Simulation summary

Calculations on cubic WGe [P2$_{1}$3] with r²SCAN yield a volume of 15.4 Å³/atom.
Calculations on tetragonal InTi$_{2}$ScC [P4/mmm] with WC yield a volume of 16.0 Å³/atom.
Calculations on rhombohedral HgCd$_{3}$S$_{3}$Te [R3m] with LC-ωPBE yield a volume of 26.6 Å³/atom.
Calculations on tetragonal Ru$_{2}$La$_{2}$GeSi [P4mm] (P = 8 GPa) with HSE yield a volume of 19.9 Å³/atom.
With GGA-PBEsol, we obtain for SrCo2In2 [I4/mmm] a volume of 19.8 Å³/atom.
Calculations on monoclinic Ni$_{6}$Ru$_{3}$W$_{2}$Mo [C2/m] with SevenNet-l3i5 (machine-learned potential) yield a volume of 12.8 Å³/atom.
Calculations on tetragonal Al$_{4}$Co$_{5}$MnFe$_{2}$ [I4/mmm] with r²SCAN+rVV10 yield a volume of 11.8 Å³/atom.
Calculations on trigonal WMoNaCs$_{3}$O$_{8}$ [P3m1] (biaxially strained by +0.5% in the (0001) plane) with vdW-DF3-opt1 yield a volume of 19.9 Å³/atom.
With GGA-PBEsol, we obtain for monoclinic SnSc$_{2}$Se$_{3}$S [Cm] a volume of 25.1 Å³/atom.
Calculations on YPt2Cu [I4/mmm] with GGA-PBEsol yield a volume of 16.5 Å³/atom.
Calculations on orthorhombic GaHfSi [Imma] with HISS yield a volume of 16.0 Å³/atom.
Calculations on orthorhombic ruthenium diboride (biaxially strained by +0.5% in the (100) plane) with HSE yield a volume of 8.9 Å³/atom. When unstrained RuB2 (Pmmn) is measured, the volume is 8.97 Å³/atom (diffraction).